compound; space group; system; experiment; theory; remark; result
tetragonal TlInTe2; I4/mcm; -; band gap 0.86 eV (indirect); GLLB-SC; -; theoretical bandgap E_g from the GLLB-SC potential 0.98 eV
monoclinic Fe5Ge2; C2/m, monoclinic; -; -; r²SCAN+rVV10; -; net magnetic moment μ 1.86 μ_B/atom
monoclinic CoAuSe4; P2/m, monoclinic; -; -; r²SCAN; -; volume per atom 21.3 Å³ per atom
tetragonal MgNi2F6; P42/mnm, tetragonal; -; -; r²SCAN+U; -; "largest atomic magnetic moment 1.75 Bohr magnetons; saturation magnetization 0.00 T; energy by which FM order is favored over the best competing order -8 meV per magnetic atom"
tetragonal Sr2NiNbO6; I4/m, tetragonal; -; -; r²SCAN; -; "ρ 5.86 g/cm³; energy relative to the most stable decomposition products 5 meV/atom; cohesive energy per atom 5.86 eV atom⁻¹; density of states at the Fermi level 0.10 per eV per atom"
Ruddlesden-Popper Sr2NdMn2O7; -; -; -; r²SCAN+DMFT at 600 K; 4f levels left out; magnetic-ion PDOS normalized to the total DOS at the poorer DMFT gap edge (0 when the gap is absent or determined by a wide band) 0.00 %
tetragonal Sr2Cu6P5(116) slab; I4/mmm, tetragonal; -; -; GGA-PBEsol; -; surface energy σ 0.87 J/m^2
tetragonal Zr6Os7Ga16; I4mm, tetragonal; -; -; r²SCAN; -; "ρ 10.51 g/cm³; energy relative to the most stable decomposition products 104 meV/atom; cohesive energy per atom 5.07 eV atom⁻¹; density of states at the Fermi level 0.41 per eV per atom"
tetragonal Hf2NiAl8; P4/mmm, tetragonal; -; -; r²SCAN; -; "rigidity modulus 72 GPa; elastic modulus 180 GPa"
monoclinic Sr2GeS4; P21/m, monoclinic; -; -; HSE06; -; theoretical electronic band gap 3.44 eV
trigonal YAl2Ge2; P-3m1, trigonal; -; -; r²SCAN; -; "ρ 4.62 g/cm³; cohesive energy per atom 4.30 eV atom⁻¹; density of states at the Fermi level 0.286 per eV per atom"
orthorhombic Ca2ZnGe3; Fddd, orthorhombic; -; -; r²SCAN; -; enthalpy of formation -0.54 eV atom⁻¹
triclinic copper(II) metavanadate; P-1, triclinic; -; -; HSE06; -; theoretical electronic band gap 3.32 eV
LiCu2P2; I4/mmm; -; volume 14.43 Å³/atom (diffraction); r²SCAN; -; volume per atom 14.1 Å³ per atom
schiavinatoite (NbBO4); -; -; -; r²SCAN+rVV10; -; net magnetic moment μ 0.00 μ_B/atom
monoclinic R-116; C2/m, monoclinic; -; -; r²SCAN+D4; -; net magnetic moment μ 0.00 μ_B/atom
orthorhombic LaNiSn3; Cmmm, orthorhombic; -; -; r²SCAN+rVV10; -; net magnetic moment μ 0.00 μ_B/atom
monoclinic Bi5Fe2O12; C2/m, monoclinic; -; -; r²SCAN; -; "largest atomic magnetic moment 3.42 Bohr magnetons; saturation magnetization 0.00 T; absolute DOS spin polarization at E_F 0.00 %; energy by which FM order is favored over the best competing order -15 meV per magnetic atom"
orthorhombic CuSbS; Pnma, orthorhombic; -; -; HSE06; -; theoretical electronic band gap 0.58 eV
tetragonal Hf2TaGe2(201) slab; P4/mbm, tetragonal; -; -; r²SCAN; -; work function 4.34 eV
Au2O3; Fdd2; (101) surface; -; r²SCAN; may be polar; surface energy σ 0.93 J/m^2
Mn2Rh; I4/mmm; (110) surface; -; r²SCAN; -; surface energy σ 1.86 J/m^2
tetragonal Cs2MnF5; P4/mmm, tetragonal; -; -; r²SCAN+U; -; "rigidity modulus 13 GPa; elastic modulus 33 GPa"
RhPdP; P4/nmm; -; -; r²SCAN; -; "ρ 9.24 g/cm³; energy relative to the most stable decomposition products 12 meV/atom; cohesive energy per atom 4.99 eV atom⁻¹; density of states at the Fermi level 0.17 per eV per atom"